Calculated properties

Q: What does PET-OMAD-S (machine-learned potential) give for Au3Ag3Al2 in P-62m (remark: without LO-TO splitting)?
A: The highest optical phonon frequency at Γ is 281 cm⁻¹.

Q: What does DFT (PBEsol) give for CdSiN2 in I-42d (at 2 GPa) (remark: without LO-TO splitting)?
A: The highest optical phonon frequency at Γ is 907 cm⁻¹.

Task: estimate the DFT (r2SCAN) result for CdMg2OTe2 in C222 (remark: without LO-TO splitting).
Answer: highest optical phonon frequency at Γ 341 cm⁻¹

Task: estimate the PET-OMat-S (machine-learned potential) result for ZrTi2AgIn2 in I4/mmm (remark: without LO-TO splitting).
Answer: highest optical phonon frequency at Γ 233 cm⁻¹

Task: estimate the rigid-ion Morse (force field) result for Mg2GeO4 in Imma (remark: without LO-TO splitting).
Answer: highest optical phonon frequency at Γ 887 cm⁻¹
When Mg2GeO4 (Fd-3m) is measured, the highest zone-centre phonon is 777 cm⁻¹ (powder, Raman).

Task: estimate the DFT (r2SCAN) result for SrRh2As2 in P3_221 (in the unit cell of SrRh2P2) (remark: without LO-TO splitting).
Answer: highest optical phonon frequency at Γ 386 cm⁻¹

Task: estimate the DFT (PBEsol) result for Nb5As2P3 in P-6m2 (remark: without LO-TO splitting).
Answer: highest optical phonon frequency at Γ 390 cm⁻¹

Task: estimate the PET-OMat-S (machine-learned potential) result for MnNiAl in P4/nmm (remark: without LO-TO splitting).
Answer: highest optical phonon frequency at Γ 351 cm⁻¹

Task: estimate the hybrid DFT (HSE06) result for ZrNi5 in Cmmm (under uniaxial strain of +1.6% in the [010] direction, other dimensions fixed) (remark: without LO-TO splitting).
Answer: highest optical phonon frequency at Γ 246 cm⁻¹

Q: What does r2SCAN+D3(BJ) give for BiRhI6 in C2 (remark: without LO-TO splitting)?
A: The highest optical phonon frequency at Γ is 199 cm⁻¹.

Task: estimate the rVV10 result for Sn2HfS3Se3 in P3m1 (remark: without LO-TO splitting).
Answer: highest optical phonon frequency at Γ 306 cm⁻¹

Q: What does hybrid DFT (HSE06) give for Ga in Cmcm (at 3 GPa) (remark: doubtful: it relaxed to a cell whose proportions differ from the given one's by over 8%; without LO-TO splitting)?
A: The highest optical phonon frequency at Γ is 207 cm⁻¹.
As measured, Ga (Cmce) at ambient pressure has a highest zone-centre phonon of 246 cm⁻¹ (Raman scattering).